| crystal | space group | system | theory | remark | result | experimental value |
|---|---|---|---|---|---|---|
| rhombohedral Cu₂CrOsO₆ | R3 | - | r2SCAN | - | density 7.70 g/cm³; cohesive energy 4.84 eV/atom; states at Fermi level 0.226 per eV per atom | - |
| monoclinic HoTaO₄ | C2/c | - | HSE06 | 4f levels left out | calculated least direct gap 5.91 eV | - |
| monoclinic LiCoTiBr₆ | C2 | - | r2SCAN+U | the magnetic order is undecided | largest atomic moment 2.67 μB; magnetisation 0.00 T; lead of parallel spins over the best other order -3 meV per magnetic atom | - |
| tetragonal EuPtSi₃ | I4mm | - | PBE | - | energy of formation -0.76 eV/atom | - |
| Ba2ZnWO6 | R-3m | - | PBEsol | - | volume 13.7 Å³/atom | Ba2ZnWO6 (Fm-3m): volume 13.37 Å³/atom (diffraction) |
| orthorhombic CsSnBr3 | Pnma | - | PBE | - | net moment 0.00 μB/atom | - |
| GeTeSe | I212121 | - | r2SCAN | - | density 4.80 g/cm³; energy above competing phases 14 meV/atom; cohesive energy 3.06 eV/atom | GeTeSe (α): density 5.6 g/cm³ |
| Li2SiO3 | C2/m | - | r2SCAN0 | - | calculated band gap 10.61 eV | - |
| cubic PbFe₃Ti₄O₁₂ | Im-3 | - | r2SCAN+U | - | energy of formation -2.54 eV/atom | - |
| tetragonal Rb₉Mn₂Se₄Br₅ | I4/mmm | - | r2SCAN+rVV10 | - | energy of formation -1.58 eV/atom | - |
| Li2ZnSiS4 | I-42m | - | HSE06 | - | calculated least direct gap 4.08 eV; density 2.55 g/cm³ | - |
| rhombohedral TiW₄C₅ | R-3m | - | PBE | - | calculated band gap 0.00 eV | - |
| MnFeO3(OH) | Pm | - | r2SCAN+rVV10 | - | energy of formation -1.70 eV/atom | - |
| tetragonal LaBi₂O₄Cl | P4/mmm | - | PBE | - | calculated least direct gap 1.65 eV | LaBi2O4Cl (P21/c): band gap 2.79 eV (powder, optical absorption edge) |
| Sn2Mo3F13 | P-1 | - | PBE | - | energy of formation -2.23 eV/atom | - |
| monoclinic CsScSi₂O₅(OH)₂ | P2₁ | - | r2SCAN+rVV10 | - | density 3.38 g/cm³; energy above competing phases 45 meV/atom; cohesive energy 5.67 eV/atom | - |
| AgReO4 | I41/a | - | r2SCAN+rVV10 | - | energy of formation -1.43 eV/atom | formation enthalpy -736.4 kJ/mol |
| monoclinic Ca₃B₂N₄ | C2/m | - | HSE06 | - | calculated band gap 3.28 eV | - |
| hexagonal Na₇(CO₃)₂F₃ | P-6 | - | r2SCAN | - | net moment 0.00 μB/atom | - |
| tetragonal NaLaBe₄N₄ | I4/mcm | - | r2SCAN+rVV10 | - | density 3.76 g/cm³; energy above competing phases -8 meV/atom; cohesive energy 5.20 eV/atom | - |
| trigonal PbHgF₆ | P312 | - | r2SCAN | - | volume 16.0 Å³/atom | - |
| monoclinic Be₄SiN₄ | Pm | - | PBE | - | volume 7.6 Å³/atom | - |
| Rb2I3Br3 | Pmc21 | - | r2SCAN+rVV10 | - | density 4.36 g/cm³; energy above competing phases 2 meV/atom; cohesive energy 2.36 eV/atom | - |
| ZnBe4Se5 | I-4 | - | r2SCAN | - | density 4.53 g/cm³; energy above competing phases 10 meV/atom; cohesive energy 3.84 eV/atom | - |
| BaMnAsH | P4/nmm | transition: Néel | PBE linear response, Monte Carlo | - | Néel temperature by linear response 383 K | - |
| Sr2Mn3P2S2 | P4/nmm | - | r2SCAN+rVV10 | - | volume 22.0 Å³/atom | - |
| rhombohedral Ag₃TeBr | R32 | - | r2SCAN+rVV10 | - | density 6.56 g/cm³; cohesive energy 2.84 eV/atom | - |
| elpasolite Cs₂NaInF₆ | - | - | PBEsol | - | density 4.91 g/cm³ | density 4.87 g/cm³ (K2NaCrF6 type, X-ray density) |
| orthorhombic CoB | Pnma | - | PBE | - | volume 7.7 Å³/atom | volume 7.86 Å³/atom (diffraction) |
| hexagonal Cr(IO₃)₃ | P6₃ | - | r2SCAN+rVV10 | the magnetic order is undecided | net moment 0.23 μB/atom | - |
| RbAu2Br7 | P-1 | - | r2SCAN+rVV10 | - | energy of formation -0.52 eV/atom | - |
| trigonal LiMn₅O₆ | P31m | - | r2SCAN+U | - | energy of formation -1.93 eV/atom | - |